Within DFT-PBE, HfTi5C3N3 (space group #6) (+1.5% [001]/[010] shear strain) is found to have a nearest-neighbor distance averaged over all atoms of 2.136 Å, a shortest N nearest-neighbour distance of 2.117 Å and a longest N bond length in the first coordination shell of 2.238 Å.

Sc3AlN4 (space group P-43m) (-1.5% uniaxial strain along [110]) was studied in DFT-r2SCAN, where its ρ equals 3.380 g/cm^3, its nearest-neighbor distance averaged over all atoms equals 1.997 Å, its shortest Sc nearest-neighbour distance equals 2.091 Å, its longest Sc bond length in the first coordination shell equals 2.105 Å and its average transverse strain equals 0.497 %.

Within DFT-PBEsol, CsO (space group Immm) (-1% biaxial strain in the (100) plane) is found to have a volume per atom of 25 Å³/atom. In experiments on unstrained CsO (Immm), the volume is 26.11 Å³/atom (diffraction).

ordered CdSe0.5Te0.5 (space group #115) was studied in DFT-r2SCAN, where its energy per atom referenced to the R3m atomic arrangement equals -4.721 meV atom⁻¹.

Within DFT-PBEsol, the zirconium manganese silicide Zr3Mn8Si (space group #156) (non-spin-polarized) is found to have a volume per atom of 13 Å³/atom.

Within r²SCAN+D3(BJ), GaP (space group R-3m) (at 12 GPa) is found to have an electron effective mass m* of 0.28 m_e. Experimentally, GaP (F-43m) has an electron mass of 0.25 m_e (n-type, cyclotron mass, B along [100], pulsed-field cyclotron resonance).

the Y-Zr-Pt compound YZrPt4 (space group #216) was studied in DFT-PBE (remark: doubtful: it includes the strain energy of another functional's geometry), where its formation energy per atom equals -0.9 eV per atom.

Within DFT (LDA), tantala (space group #12) (ε_biax = -1% in the (001) plane) is found to have a ΔE vs. the undeformed cell of 3.892 meV atom⁻¹ and a ⟨σ∥⟩ (tension positive) of -4.370 GPa.